WS₂ (Pa3̄) by r2SCAN+rVV10 -> density ρ 8.075 g/cm3, nearest-neighbor distance averaged over all atoms 2.416 Å, length of lattice vector a 5.886 Å, shortest distance between tungsten and a neighbouring atom 2.416 Å [expt.: WS2 (tungstenite, hexagonal, P63/mmc): density = 7.5 g/cm³ (283 K)]
KOsOBr₄ (C2/m), -1.6% axial strain in the [001] direction by r2SCAN+D3(BJ) -> distance from bromine to the furthest atom in its first coordination sphere 2.523 Å, strain averaged over the two transverse directions 0.367 %
Sn₂Ge₉Si₅ (R3m) by BEEF-vdW -> density of states within about 0.4 eV of the Fermi energy 0.079 states/eV per atom
Nb6ZnBi2 (P-62m) by PET-MAD-S 1.6 (machine-learned potential) -> modulus of rigidity (Hill average) 49.49 GPa, E_Hill 131.7 GPa, single-crystal elastic constant C11 191.2 GPa, single-crystal elastic constant C12 108.5 GPa, single-crystal elastic constant C13 95.46 GPa, single-crystal elastic constant C33 185.6 GPa
red lead (Pb₃O₄), -1.2% axial strain in the [110] direction by DFT-r2SCAN -> cell volume per atom 19 Å³ per atom [expt.: unstrained Pb3O4 (P42/mbc): volume = 18.20 Å³/atom (293 K, diffraction)]
ScAgTe₂ (P3m1) by DFT-r2SCAN -> bulk modulus 51 GPa
Ba₂SrO₃ (Immm), Imm2 ordered phase by DFT-HSE06 -> computed energy band gap 3.6 eV
HfNi2Si2 (I4/mmm), +1.5% uniaxial strain along [100] by PET-OMat-S (machine-learned potential) -> strain-induced change in total energy 1.237 meV per atom, applied uniaxial stress (σ > 0 for tension) 1.925 GPa
Al₄CO₄ (Cmc2₁), -1% axial strain in the [100] direction by r2SCANh -> computed minimum direct energy gap 5.225 eV, median of the optical transition energies 10.59 eV
Ca3LaPd4 (P4/mmm) by MACE-MPA-0 (machine-learned potential) -> bulk modulus 56 GPa
Sc₄Au₃Cu (P4/mmm), (001)-plane biaxial strain: -0.75% by MACE-MPA-0 (machine-learned potential) -> strain-induced change in total energy 0.798 meV per atom, average in-plane stress (tensile positive) -0.890 GPa
RuCu5Pd3 (Imm2) by DFT-r2SCAN -> net magnetization 0.3 μ_B/atom
Y₂Pt₄ZnAl₃ (P4̄m2) by DFT-r2SCAN -> density of states within about 0.2 eV of the Fermi energy 0.461 states/eV per atom
Mg₂YWO₆ (R3) by mBEEF -> computed energy band gap 0.0 eV
SrCu₂SnSb₂ (P3̄m1) by PET-MAD-S 1.6 (machine-learned potential) -> formation energy from the elements -0.3 eV/atom
MgZnS₂ (Pmc2₁), -3.6% axial strain in the [010] direction by M05-2X -> computed minimum direct energy gap 5.977 eV
Ba₂ScTaO₆ (P4/mmm), -1.5% axial strain in the [001] direction by DFT-PBEsol (remark: without LO-TO splitting) -> maximum zone-center phonon frequency (no LO-TO splitting) 790 cm^-1
Sc4P3S (Cmmm), +0.8% biaxial strain in the (100) plane by DFT-r2SCAN -> length of lattice vector a 7.456 Å, b 10.66 Å, lattice constant c 3.770 Å, density ρ 3.377 g/cm3, nearest-neighbor distance averaged over all atoms 2.641 Å, min. Sc–1NN distance 2.623 Å
CaHfN₂O₈ (P3̄) by DFT-r2SCAN -> bulk modulus 69 GPa
CaMnCl6 (R-3) by DFT-r2SCAN -> me* 2.85 m_e
CdCuMg₂O₄ (Pmm2) by DFT-HSE06 -> largest single-site spin moment (m_max) 0.691 Bohr magnetons
ScSb₃Se₆ (R3̄m), (0001)-plane biaxial strain: +1% by rev-vdW-DF2 -> cell volume per atom 27 Å³ per atom
zircon-type YVO₄, +2% equibiaxial strain in (100), other strain components zero by SCAN+rVV10 -> computed minimum direct energy gap 3.317 eV [expt.: unstrained YVO4 (I41/amd): band gap = 3.8 eV]
BeCd₂Se₂Te (P3m1) by DFT-PBEsol (remark: doubtful) -> relative permittivity εr (electronic contribution, averaged over directions) 7.707, polarization-averaged long-wavelength refractive index 2.776